Calculated properties

Al₂(CO₃)₃ (space group P6₃/m) | r2SCAN+rVV10 | V/N: 12 Å3/atom
W₂Cr₃Ga (space group P3̄m1), (112̄0) facet | r²SCAN | workfunction: 4.6 eV
LaMgPd (space group P6̄2m) | r2SCAN+rVV10 | bulk modulus: 65 GPa
ScPt3 (space group P63/mmc) | r²SCAN | bulk modulus: 212 GPa
LiBaAl₃N₄ (space group P1̄) | an estimate of Ce³⁺'s light (PBEsol ΔSCF and a learned potential's force constants) | estimated Stokes shift of the Ce³⁺ emission: 0.11 eV | estimated spectral width of each of the two luminescence bands of trivalent cerium at 300 K: 137 meV
KBa₃MgTa₃N₈ (space group P2₁/c) | r²SCAN | bulk modulus: 75 GPa
ScTiNiSi₂ (space group C2/m), (313̄) facet, no spin | r²SCAN | surface formation energy: 1.8 J m-2
CsSnTe₂ (space group P4/nmm), (112) facet | r2SCAN+rVV10 (remark: perhaps lowered by a distortion) | surface formation energy: 0.2 J m-2
Li₂Pd₃Be₂ (space group I4/mmm) | r²SCAN | net magnetic moment μ: 0.0 μ_B/atom
Sc₄IrGa₁₂ (space group Im3̄m) | r²SCAN | V/N: 17 Å3/atom
Sc₂Ta₃Ge₄ (space group Pnma) | r²SCAN | V/N: 17 Å3/atom
SrHfN₂ (space group P4/nmm) | QSGW with the vertex | vertex-corrected QSGW band gap: 3.31 eV | vertex-corrected QSGW direct band gap: 3.31 eV
KVO₂(SeO₃) (space group P2₁) | HSE06 | theoretical E_gap: 4.2 eV
Cr3Te2Se2 (space group C2/m) | r²SCAN | net magnetic moment μ: 1.4 μ_B/atom
MgCdPN₃ (space group Pna2₁) | r²SCAN | bulk modulus: 161 GPa
indium borate (space group P6₃22) | HSE06 | theoretical E_gap: 4.2 eV; vs measured: InBO3 (R-3c): band gap = 5.4 eV (powder)